DFT results

| Crystal | Space group | Case | measured | Method | Remark | Result |
|---|---|---|---|---|---|---|
| NbMo2RuN4 | P3m1 | neutral Nb vacancy, 32-atom cell | - | PBEsol | - | D(E) averaged from about 0.4 eV below to about 0.4 eV above EF 0.545 states/eV per atom |
| Sc2TeS | P63/mmc | (11-20) surface, 9.5 Å film | - | HSE06 | doubtful: it includes the strain energy of another functional's geometry | surface energy 0.91 J/m^2 |
| orthorhombic perovskite scandium chromite | - | - | ordered moment 2.7 μB (for Cr, 1.5 K, neutron powder diffraction) | LDA | not the ground state | maximum local spin moment 2.898 μ_B |
| (11-20) Hf2ZnC surface | No. 166 | 4.9-Å-thick slab | - | PBEsol | - | surface energy 2.50 J/m^2 |